Calculated properties

At the DFT (LDA) level, Hg3S2Se (space group I-4m2) shows a bulk elastic modulus of 64 GPa.
At the GW (G0W0@PBE) level, Mo2S3Se (space group No. 156) (remark: doubtful) shows a computed band gap of 1.13 eV. Experiment gives Mo2S3Se (alloy, P63/mmc) an optical gap of 1.79 eV (1 layer, photoluminescence).